## rhombohedral bismuth ferrite, +3% uniaxial strain along [0001]
PBEsol results
remark: not the ground state
average DOS within approximately ±0.2 eV of the Fermi level: 0.616 states/eV per atom
near-EF spin polarization: -61.46 %
maximum local spin moment: 2.880 Bohr magnetons
experiment: unstrained BiFeO3 (rhombohedrally distorted perovskite, R3c): ordered moment 4.11 μB (single crystal, for Fe)

## orthorhombic antimony selenide, +3% biaxial strain in the (100) plane, other dimensions held
r2SCAN+D3(BJ) results
electron effective mass: 0.35 mₑ
experiment: unstrained Sb2Se3 (Pnma): electron mass 2.2 m_e

## TlGaPAs (space group #156), -2% uniaxial strain along [0001]
MACE-MPA-0 (machine-learned potential) results
energy relative to the unstrained structure: 2.709 meV/atom
stress along the uniaxial loading direction (positive for tension): -1.664 GPa

## In2PSb (space group #115), P-4m2 order with 33% unlike pairs
PBE results
energy relative to the ordered Pmm2 structure: -3.583 meV/atom

## Hg3SSeTe (space group #156)
MACE-MPA-0 (machine-learned potential) results
remark: without LO-TO splitting
ω_max(Γ): 221 cm-1

## sodium chromite (space group #12), -1.5% biaxial strain in the (001) plane
PBEsol results
distance from chromium to the furthest atom in its first coordination sphere: 1.994 angstrom
ε⊥ (normal to the (001) plane): 0.938 %

## Ti3PtSi4 (space group Pm), -4.5% uniaxial strain along [001], other dimensions held
PBEsol results
average DOS within approximately ±0.2 eV of the Fermi level: 0.621 states/eV per atom
energy relative to the unstrained structure: 19.41 meV/atom
stress along the uniaxial loading direction (positive for tension): -9.146 GPa

## SnGe11 (space group P3m1)
PBE results
unit cell dimension a: 4.115 angstrom
unit-cell edge length c: 20.37 angstrom
ρ_calc: 5.099 g/cm3
avg. NN distance rNN: 2.517 angstrom

## Mo (space group Fm-3m)
r2SCAN results
unit cell dimension a: 3.993 angstrom
ρ_calc: 10.01 g/cm3
avg. NN distance rNN: 2.823 angstrom
experiment: Mo (bcc, Im-3m): density 10.21 g/cm³ (293 K)

## ScInN2 (space group C2/m)
LDA results
remark: doubtful: it includes the strain energy of another functional's geometry
ΔHf: -1.3 eV/atom

## zinc blende SiGe
LDA results
calculated bandgap: 0.4 eV
experiment: Si0.5Ge0.5 (alloy, amorphous): optical gap 1.43 eV (film, hydrogenated a-Si,Ge:H, about 50 at.% Ge, magnetron sputtered, Tauc plot)

## ScGaAl2N4 (space group #111), +0.8% biaxial strain in the (001) plane
PET-MAD-S 1.6 (machine-learned potential) results
energy relative to the unstrained structure: 1.022 meV/atom
⟨σ∥⟩ (tension positive): 1.738 GPa